Simulation summary

Q: What does PBEsol+DMFT give for TlInCuCl$_2$Br$_2$ (#107)?
A: The largest long-lived d-shell local moment in the paramagnetic state is 0.003 μ_B, the maximum short-time (τ = 0) d-shell moment is 0.150 μ_B and the mass enhancement factor is 1.000.

Task: estimate the PBEsol result for hexagonal LiO (P63/mmc) (+0.75% uniaxial strain along [1-100]).
Answer: calculated bandgap 2.11 eV
As measured, unstrained LiO (P63/mmc) has an optical gap of 3.0 eV (powder, 295 K, UV/Vis diffuse reflectance).

Task: estimate the MACE-MPA-0 (machine-learned potential) result for YCu2BiO2Se2 (Cmm2) (at 15 GPa).
Answer: volume per atom 15.1 A^3/atom

Q: What does HSE06 give for Ba$_2$Ni$_2$Pd$_2$Sb$_3$ (#119)?
A: The calculated bandgap is 0.00 eV.

Task: estimate the PBEsol+D3 result for Mg$_2$SnSiN$_4$ (#121) (at 4.5 gigapascals).
Answer: harmonic average of the effective mass of holes over crystal directions 1.323 m_0

Q: What does mTASK give for C$_{20}$H$_{24}$N$_4$O$_{10}$ (#2) (at 1.5 gigapascals) (remark: doubtful)?
A: The electron effective mass m* is 6.97 m_0.

Task: estimate the PET-OMat-S (machine-learned potential) result for HfCoIn$_5$ (#123).
Answer: lowest ω$_{opt}$(Γ) (< 0 if imaginary) 70.58 cm^-1

Task: estimate the r2SCAN+D4 result for C$_4$H$_4$Br$_2$ (#2) (in the C$_4$H$_4$I$_2$ lattice) (remark: doubtful).
Answer: harmonic average of the effective mass of holes over crystal directions 4.127 m_0

Task: estimate the PBEsol result for Al$_5$PBi$_2$Sb$_2$ (#119).
Answer: enthalpy of formation -0.06 eV/atom

Q: What does r2SCAN give for TaTi$_3$C$_2$Si$_2$ (#25) (at 3 gigapascals)?
A: The a-axis length is 3.010 Å, the b-axis length is 5.672 Å, the lattice parameter c is 6.371 Å, the crystallographic density D$_x$ is 6.179 g/cc, the mean nearest-neighbour (NN) spacing is 2.275 Å and the shortest Si–neighbor distance in the first coordination shell is 2.624 Å.

Q: What does PBEsol give for Mg$_2$ZnAs$_2$ (#72)?
A: The volume per atom is 19.5 A^3/atom.

Task: estimate the WC result for Pt$_2$Ni (#164).
Answer: electronic DOS in a window of about ±0.2 eV centered on the Fermi energy 1.521 states/eV per atom, mean Fermi velocity ⟨v$_F$⟩ 3.403 10⁵ m/s, near-E$_F$ spin polarization -48.47 % and maximum spin magnetic moment on a single atom 0.886 μ_B

Q: What does HSE06 give for BaIn6Si2 (P4/mmm)?
A: The calculated bandgap is 0.00 eV.

Task: estimate the WC result for RhMn (#221) (remark: not the ground state; doubtful: the cell's symmetry or starting geometry may have kept it from a lower structure).
Answer: electronic DOS in a window of about ±0.4 eV centered on the Fermi energy 1.184 states/eV per atom and maximum spin magnetic moment on a single atom 3.366 μ_B
Experimentally, RhMn (tetragonal CuAu (L1_0) type, P4/mmm) has an ordered moment of 2.3 μB (for Mn, 77 K, neutron diffraction).

Task: estimate the mTASK result for ZrIrAs (#131).
Answer: electronic DOS in a window of about ±0.4 eV centered on the Fermi energy 0.514 states/eV per atom

Task: estimate the SOGGA result for VNi5 (F-43m).
Answer: volume per atom 10.9 A^3/atom

Q: What does SOGGA give for Ti5Se4 (I4/m)?
A: The volume per atom is 17.3 A^3/atom.

Task: estimate the non-SCC DFTB (tight binding) result for moganite (SiO$_2$) ([100] axis strained uniaxially by -1.5%).
Answer: volume per atom 12.4 A^3/atom
Experiment gives unstrained SiO2 (C2/c) a volume of 12.67 Å³/atom (298 K, diffraction).

Q: What does MS1 give for Mg$_2$MoInO$_6$ (#146) (+2% biaxial strain parallel to (0001))?
A: The magnetic moment is 0.10 Bohr magnetons per atom.

Q: What does HLE16 give for tetragonal Ba2AgCuTe2F2 (P-4m2, #115)?
A: The electron effective mass m* is 0.46 m_0.

Q: What does HSE06 give for Rh$_3$ReAs$_4$ (#6) (-1% biaxial strain parallel to (001))?
A: The electronic DOS in a window of about ±0.2 eV centered on the Fermi energy is 0.395 states/eV per atom, the ΔE vs. the undeformed cell is 2.770 meV atom⁻¹ and the half-trace of the in-plane stress tensor (compression negative) is -2.965 GPa.

Task: estimate the PBEsol result for Pt$_2$PdNi$_4$ (#12) (without spin polarization).
Answer: volume per atom 12.4 A^3/atom

Task: estimate the HSE06 result for Cs$_2$NaVClF$_5$ (#107) (collinear AFM, moments changing sign from one (101) plane to the next).
Answer: magnetic moment 0.00 Bohr magnetons per atom

Q: What does SOGGA give for alpha-CF4 (C2/c) (at 8 GPa)?
A: The calculated bandgap is 10.22 eV.

Q: What does PET-MAD-S 1.6 (machine-learned potential) give for anti-K2NiF4-type K$_4$OBr$_2$ ([110] axis strained uniaxially by +3%)?
A: The volume per atom is 31.8 A^3/atom.
Experiment gives unstrained K4OBr2 (I4/mmm) a volume of 31.25 Å³/atom (diffraction).

Q: What does OFR2 give for Ni3Ga (I4/mmm)?
A: The electronic DOS in a window of about ±0.2 eV centered on the Fermi energy is 1.333 states/eV per atom and the mean Fermi velocity ⟨v$_F$⟩ is 1.807 10⁵ m/s.

Q: What does PBEsol give for LiAgBa$_2$Te$_2$F$_2$ (#115)?
A: The calculated minimum vertical band gap is 1.998 eV.

Task: estimate the MVS result for CrPt$_3$ (#139) (magnetic ordering: ferromagnetic).
Answer: electronic DOS in a window of about ±0.4 eV centered on the Fermi energy 1.134 states/eV per atom, near-E$_F$ spin polarization 43.10 % and maximum spin magnetic moment on a single atom 3.278 μ_B
Measurements on CrPt3 (Pm-3m) find an ordered moment of 2.88 μB (for Cr, polarized neutron diffraction).

Task: estimate the LAK result for In4B2P5Sb (P3m1) (on the lattice of Ga4B2P5Sb) (remark: doubtful).
Answer: electronic DOS in a window of about ±0.4 eV centered on the Fermi energy 0.107 states/eV per atom

Q: What does PBEsol give for Ti$_2$NbAl$_5$ (#139)?
A: The lowest ω$_{opt}$(Γ) (< 0 if imaginary) is 155.3 cm^-1.

Q: What does AM05 give for Hg$_2$SnS$_2$Te (#156)?
A: The electronic DOS in a window of about ±0.2 eV centered on the Fermi energy is 0.267 states/eV per atom.

Q: What does r2SCAN give for Cs$_2$SbF$_6$ (#225)?
A: The G$_H$ is 5.34 GPa, the polycrystalline Young's modulus (Hill) is 14.33 GPa, the elastic stiffness constant C$_{11}$ is 21.92 GPa, the elastic stiffness constant C$_{12}$ is 11.72 GPa, the elastic stiffness constant C$_{44}$ is 5.50 GPa and the isotropic Poisson ratio (VRH) is 0.342.